| compound | space group | theory | remark | formation enthalpy [eV per atom] | measured |
|---|---|---|---|---|---|
| BaPd2PAs | P4mm | SevenNet-l3i5 (machine-learned potential) | - | -0.82 | - |
| BaTi2HfO6 | R32 | SevenNet-l3i5 (machine-learned potential) | - | -2.87 | - |
| Sc2AlN3 | I4/mmm | DFT (PBEsol) | - | -1.74 | - |
| PbZnSSe | P-6m2 | PET-OMAD-S (machine-learned potential) | doubtful: it includes the strain energy of another functional's geometry | -0.27 | - |
| Li2ZrWO6 | P4/m | DFT (PBE) | doubtful: it includes the strain energy of another functional's geometry | -2.48 | - |
| Cr9Ga2Bi | Pmmm | DFT (PBE) | - | 0.21 | - |
| LuLaIr6B4 | P6/mmm | SCAN | doubtful: it includes the strain energy of another functional's geometry | -0.72 | - |
| PdCo2Pt3Ni2 | P4mm | DFT (r2SCAN) | doubtful: it includes the strain energy of another functional's geometry | -0.10 | - |
| SnGe2O6 | C222 | DFT (PBEsol) | - | -1.52 | - |
| K2Nb2O3Se3 | R3m | SevenNet-l3i5 (machine-learned potential) | - | -1.48 | - |
| orthorhombic MoO3 | - | SCAN | doubtful: it includes the strain energy of another functional's geometry | -2.10 | formation enthalpy -756 kJ/mol (298 K) |
| SiGa | I-4m2 | DFT (PBE) | - | 0.27 | - |
| BaSrTi2O6 | Fm-3m | DFT (r2SCAN) | doubtful: it includes the strain energy of another functional's geometry | -3.44 | - |
| Zn4SeTe3 | P3m1 | DFT (PBE) | - | -0.50 | - |
| TaWTe4 | P-6m2 | SCAN | doubtful: it includes the strain energy of another functional's geometry | -0.14 | - |
| pyrite-type RuSe2 | - | SevenNet-l3i5 (machine-learned potential) | - | -0.42 | formation enthalpy -160 kJ/mol, or -0.56 eV per atom (at 298 K, from decomposition pressures) |
| zinc-blende InP | F-43m | DFT (PBE) | - | -0.24 | formation enthalpy -70.2 kJ/mol, or -0.3638 eV/atom (298 K, tin solution calorimetry) |
| Mg4GeSiO8 | F-43m | SCAN | - | -2.87 | - |
| LaScAl2O6 | P4/mmm | DFT (PBE) | - | -3.04 | - |
| Cs2Se | Fdd2 | SevenNet-0 (machine-learned potential) | - | -1.01 | - |
| BaCrSb2 | I4/mmm | DFT-LDA | doubtful: it includes the strain energy of another functional's geometry | -0.37 | - |
| Sn2Ge3S5 | C2/m | MACE-MPA-0 (machine-learned potential) | - | -0.27 | - |
| Li2CuAs | Fm-3m | r2SCAN+D3(BJ) | - | -0.38 | - |
| In6PAs5 | Cm | PET-MAD-S 1.6 (machine-learned potential) | - | -0.38 | - |